Crystal & Symmetry & Case & Method & Result & experiment \\
\hline
CaLaZnSbO$_{6}$ & Cm, monoclinic & - & DFT-r2SCAN & calculated lowest direct band-gap energy E$_{dir}$ 3.250 eV & - \\
ordered Zr$_{0.5}$Ti$_{0.5}$S$_{2}$ & Imma, orthorhombic & - & DFT (LDA) & cell volume per atom 20.0 Å³/atom & - \\
In2GaAlO6 & P-6m2 & at 10 GPa & PBEsol+D3(BJ) & cell volume per atom 10.7 Å³/atom & - \\
C11b Cr$_{2}$Al & I4/mmm, tetragonal & under uniaxial strain of -2% in the [100] direction & DFT-r2SCAN & c lattice constant 8.694 angstrom; density ρ 5.925 g/cm3; nearest-neighbor distance averaged over all atoms 2.433 angstrom; shortest Cr–X distance (X in the first shell) 2.344 angstrom; distance from Cr to its farthest first-shell neighbor 2.344 angstrom; mean transverse strain ε$_{trans}$ 0.543 % & unstrained Cr2Al (I4/mmm): a = 3.004, c = 8.646 Å (298 K), density 5.633 g/cm³ (X-ray) \\
Au2In2TeSe3 & P1 & - & r2SCAN-L & enthalpy of mixing ΔH$_{mix}$ from the P1 end members AuInTe$_{2}$ and AuInSe$_{2}$ 2.340 meV/atom & - \\
SnNb$_{2}$GaSb$_{2}$ & P$\bar{4}$m2, tetragonal & - & DFT-r2SCAN & formation energy -0.29 eV per atom & - \\
CsCl-type rubidium hydride & - & - & DFT-HSE06 & calculated lowest direct band-gap energy E$_{dir}$ 4.271 eV & RbH (Fm-3m): band gap 4.91 eV (powder, optical transmission) \\
VReP2 & P-3m1 & - & DFT-PBEsol & K$_{0}$ 230 GPa & - \\